| Compound | Symmetry | System | experiment | Method | Volume [Å³ per atom] |
|---|---|---|---|---|---|
| NaInHfF6 | P312 | +3% biaxial strain in the (10-10) plane | - | WC | 19.0 |
| Na2ScH5 | P4/mmm | - | - | SCAN | 15.8 |
| intermetallic ZrIrAl | P-62m, no. 189 | - | - | PBEsol | 17.1 |
| intermetallic CrIrGa | P3m1, no. 156 | - | - | HSE06 | 14.2 |
| intermetallic Pd4Ag5 | C2/m, no. 12 | - | - | PET-MAD-S 1.6 (machine-learned potential) | 16.2 |
| wurtzite HgS | P63mc | - | HgS (F-43m): volume = 25.05 Å³/atom (diffraction) | Stillinger-Weber (force field) | 25.1 |
| zirconium titanium selenide ZrTi2Se6 | C2/m, no. 12 | - | - | r2SCAN+D3(BJ) | 23.8 |
| barium tin sulfide Ba3SnS4 | Pmm2, no. 25 | - | - | SevenNet-0 (machine-learned potential) | 32.1 |
| NaBaLaBr6 | P3 | - | - | mBEEF | 31.6 |
| intermetallic TaRh2Al | P4/mmm, no. 123 | - | - | HSE06 | 14.3 |
| BaRhSi | P213 | -1% biaxial strain in the (110) plane | - | PBEsol | 23.5 |
| LiO2 | Pnnm | - | volume = 9.61 Å³/atom (diffraction) | HSE06 | 8.5 |
| Sb3AsSeS2 | Cm, no. 8 | - | - | optB88-vdW | 29.7 |
| GaAl3N3Sb | P3m1, no. 156 | - | - | r2SCAN+rVV10 | 14.4 |
| manganese cobalt boride Mn2Co21B6 | Fm-3m, no. 225 | under an applied pressure of 1.5 GPa | - | PBEsol | 9.3 |
| hafnium platinum germanide HfPtGe | Pnma, no. 62 | biaxially strained by +1% in the (010) plane | - | PBEsol | 16.7 |
| intermetallic La4Ga3 | R-3, no. 148 | - | - | r2SCAN+SOC | 28.0 |
| Ga4SnSb2Te | Fmm2, no. 42 | biaxially strained by +0.8% in the (001) plane | - | MACE-MPA-0 (machine-learned potential) | 30.4 |
| intermetallic Pt4Ag2InGa | P4/mmm, no. 123 | - | - | PET-MAD-S 1.6 (machine-learned potential) | 16.2 |
| intermetallic IrAl8 | I4/mmm, no. 139 | - | - | HSE06 | 15.4 |
| KCu4S3 | P4/mmm | -1% biaxial strain in the (001) plane | - | r2SCAN | 17.1 |
| CdAlGaS2Te2 | C2, no. 5 | - | - | r2SCAN | 27.7 |
| USiS | P4/nmm, no. 129 | biaxially strained by +1.6% in the (001) plane | unstrained USiS (P4/nmm): volume = 19.59 Å³/atom (diffraction) | PET-OMat-S (machine-learned potential) | 19.2 |
| B2 PdIn | - | biaxially strained by +3.6% in the (110) plane | - | PBEsol | 17.6 |
| lithium barium cobalt hydride LiBaCoH6 | F-43m, no. 216 | - | - | HSE06 | 11.4 |
| intermetallic LuAu2Sn | Fm-3m, no. 225 | - | - | PBEsol | 20.2 |
| intermetallic Y2TiLi6 | P6/mmm, no. 191 | - | - | PBEsol | 21.5 |
| lead mercury telluride PbHg2Te3 | P-3m1, no. 164 | - | - | PBEsol | 28.9 |
| willemite-type zinc orthogermanate | - | [0001] axis strained uniaxially by -1% | unstrained Zn2GeO4 (R-3): volume = 13.41 Å³/atom (diffraction) | HSE06 | 13.4 |
| intermetallic MnCo3 | P63/mmc, no. 194 | biaxially strained by +1% in the (0001) plane | - | MEAM (force field) | 11.3 |
| intermetallic CoNi2Ag3In6 | Pm, no. 6 | - | - | r2SCAN | 18.2 |
| intermetallic VMnFeGa | F-43m, no. 216 | [111] axis strained uniaxially by +3.6% | - | PBEsol | 11.7 |